formula; symmetry; system; theory; remark; result; measured
Cu1 Mo2 O8 Zn1; P-1; 16 GPa; r2SCAN0; -; maximum local spin moment 0.773 μ_B; -
rock salt NiO; -; +1.6% (001) biaxial strain, out-of-plane dimension fixed; r2SCAN; not the ground state; "maximum local spin moment 1.697 μ_B; energy difference ΔE with respect to the unstrained lattice 6.838 meV per atom; mean biaxial stress (tension positive) 7.457 GPa"; unstrained NiO (rock salt, Fm-3m): ordered moment 2 μB (for Ni)
O8 Rh1 S1 Se1; Cm; 8 GPa; SCAN+rVV10; -; maximum local spin moment 0.528 μ_B; -
LaCmBr3Cl3; P-6; uniaxial [11-20] strain of +1.5%; r2SCAN+SOC; -; "maximum local spin moment 6.561 μ_B; maximum absolute m_orb over all atomic sites 0.188 μ_B"; -
Cs2 F6 Ru1; P-3m1; -; LDA; -; maximum local spin moment 1.107 μ_B; -
Hf1 Mn2 O8 Te1; Cmmm; FM ordering; mBEEF; -; maximum local spin moment 3.111 μ_B; -
MnTiF6; P-1; -1% biaxial strain in the (010) plane; PBEsol; -; "maximum local spin moment 4.274 μ_B; energy difference ΔE with respect to the unstrained lattice 0.387 meV per atom; mean biaxial stress (tension positive) -0.380 GPa"; -
Cl1 N1 U1; P4/nmm; uniaxial [001] strain of +3%; HSE06; -; maximum local spin moment 1.572 μ_B; -
Cd2 Fe1 Hg1 Te4; Pmm2; uniaxial [010] strain of +2.25%; AM05; -; maximum local spin moment 3.209 μ_B; -
F6 In2 V1; C2/m; AFM stacking of FM (010) layers; BEEF-vdW; -; maximum local spin moment 1.054 μ_B; -
Cu1 Fe2 Ni2 Ru1; C2; ↑↑↓ spin order; LDA; -; "maximum local spin moment 1.862 μ_B; total energy with respect to the ferromagnetically initialised state 41.73 meV per Fe atom"; -
C1 F1 N2 Nd1; Cmcm; -; HSE06; -; maximum local spin moment 2.820 μ_B; -
Hf1 Mn2 Mo1 O8; Cmmm; -; HSE12s; -; maximum local spin moment 3.633 μ_B; -
FePO4; I41/a; at 6 GPa; mTASK; -; maximum local spin moment 4.332 μ_B; FePO4 (Pnma): ordered moment 4.15 μB (for Fe, at 2 K, by neutron diffraction, on a powder)
CaFe3O4; Pm-3m; spins 120° order; HSE06; -; "maximum local spin moment 3.520 μ_B; total energy with respect to the ferromagnetically initialised state -4.680 meV per Fe atom"; -
Nd1 O3 V1; Pm-3m; -; v2-sregTM; doubtful; maximum local spin moment 3.188 μ_B; -
Mn1 O6 Sc2 Zr1; R3; using the Sc2MnTiO6 cell parameters; BEEF-vdW; -; maximum local spin moment 4.416 μ_B; -
Ba2 Ge2 Ni1 O7; P-421m; -; WC; -; maximum local spin moment 1.567 μ_B; -
Au1 Ge1 Tm1; P63mc; -; HSE06; -; maximum local spin moment 1.985 μ_B; -
F6 Ir1 Na2; P-31m; 5 GPa; PBEsol+SOC; -; "maximum local spin moment 0.204 μ_B; maximum absolute m_orb over all atomic sites 0.405 μ_B"; -
LaCrO3; R-3c; +1.5% biaxial strain in the (10-10) plane; mBJ; -; maximum local spin moment 2.640 μ_B; unstrained LaCrO3 (Pnma): ordered moment 2.8 μB (powder, for Cr, neutron diffraction)
Co1 Li1 Na1 S2; Cm; -; LDA; -; maximum local spin moment 1.877 μ_B; -
Ca2MnGe2O7; P-421m; -; PBE+U; -; maximum local spin moment 4.580 μ_B; -
rhodochrosite (MnCO3); -; uniaxial [0001] strain of -1%; r2SCAN; -; "maximum local spin moment 4.562 μ_B; energy difference ΔE with respect to the unstrained lattice 0.124 meV per atom; tension-positive uniaxial stress -1.008 GPa"; unstrained MnCO3 (calcite, R-3c): ordered moment 5 μB (for Mn)
OsCl4; Cmmm; -; HSE06; -; maximum local spin moment 1.493 μ_B; -
Fe1 O6 Sc2 V1; R3; (0001) plane strained biaxially by -2.4%; HSE06; -; "maximum local spin moment 4.117 μ_B; energy difference ΔE with respect to the unstrained lattice 15.88 meV per atom; mean biaxial stress (tension positive) -9.945 GPa"; -
Ba2ScFeO6; P4/mmm; P4/mmm order with 67% unlike pairs; PBEsol; -; "maximum local spin moment 2.415 μ_B; total-energy difference E − E(ordered Fm-3m) 29.53 meV per atom"; -
Fe1 Hf1 Li1 O6 Ti1; R3; -; r2SCAN+rVV10; -; maximum local spin moment 3.999 μ_B; -
CaFeOTe; P21/m; +2% biaxial strain in the (001) plane; PBEsol; -; "maximum local spin moment 3.135 μ_B; energy difference ΔE with respect to the unstrained lattice 5.716 meV per atom; mean biaxial stress (tension positive) 2.353 GPa"; -
RbCrSnSe4; P1; -; r2SCAN; -; maximum local spin moment 3.126 μ_B; -
CaMgCoGa2; P4/mmm; -; LDA; doubtful: the smearing may have much effect on the result; maximum local spin moment 0.000 μ_B; -
TaMnRhPt; Pmmm; spins up-up-down; LDA; -; maximum local spin moment 2.058 μ_B; -